With r2SCAN+SOC, we obtain for TaW₂B₆ (R3̄m, rhombohedral) (under uniaxial strain of -1.5% in the [112̄0] direction) an electronic DOS in a window of about ±0.2 eV centered on the Fermi energy of 0.290 states/eV per atom, a strain energy E_s of 3.150 meV/atom and a σ (uniaxial, tension positive) of -7.684 GPa.
With PET-OMAD-S (machine-learned potential), we obtain for InNiBi (F-43m) a volume of 21.3 Å^3/atom.
Calculations on MgBeZn2Te4 (R3m) with HSE06 yield a wavenumber of the lowest-lying optical phonon at the Brillouin zone centre (negative if imaginary) of 34.29 1/cm.
With MACE-MPA-0 (machine-learned potential), we obtain for RhNiCuAl₃ (P4mm, tetragonal) an E_form of -0.65 eV atom⁻¹.
With PBEsol0, we obtain for SnSi₂ (I4₁/amd, tetragonal) (under biaxial strain of +1.6% in the (110) plane, other dimensions fixed) a theoretical E_g^dir of 1.168 eV.
With HSE06, we obtain for La₂AsTe (R3̄m, rhombohedral) ((112̄0)-plane biaxial strain: -0.5%) an electronic DOS in a window of about ±0.2 eV centered on the Fermi energy of 0.363 states/eV per atom, an average Fermi velocity of 6.480 10⁵ m/s, a strain energy E_s of 0.593 meV/atom and an average in-plane stress (tensile positive) of -0.616 GPa.
With r²SCAN, we obtain for MgPbSn₄Se₆ (P2/m, monoclinic) (under +2.4% shear between [001] and [010]) a mean distance to the closest neighbouring atom of 2.884 Å, a shortest Mg nearest-neighbour distance of 2.793 Å and a longest Mg bond length in the first coordination shell of 2.933 Å.
With HISS, we obtain for BaCaBeSb₂ (Cmc2₁, orthorhombic) ((100)-plane biaxial strain: -0.8%) a volume of 29.6 Å^3/atom.
Calculations on Pd3Cu (Pm-3m) with vdW-DF2 yield a theoretical E_g of 0.00 eV.
With HSE06+D3, we obtain for HP1-SiS₂ (P2₁/c, monoclinic) (uniaxially strained by +2.4% along [010], zero transverse strain) (remark: without LO-TO splitting) a highest Γ-point phonon frequency of 616 1/cm. In experiments on unstrained SiS2 (bulk chain structure of edge-sharing tetrahedra, Ibam), the highest zone-centre phonon is 630 cm⁻¹ (Raman).
With r2SCAN+D3(BJ)-ATM, we obtain for ZrWSn₂Se₃S₅ (P1, triclinic) (remark: doubtful: the cell and its end members may not have kept one structure) an alloy formation enthalpy from the C2/m parent compounds ZrWSn₂S₈ and ZrWSn₂Se₈ of -7.885 meV/atom.
With LDA, we obtain for Cu₂ZnCl₄ (P4̄2m, tetragonal) an E_form of -0.88 eV atom⁻¹.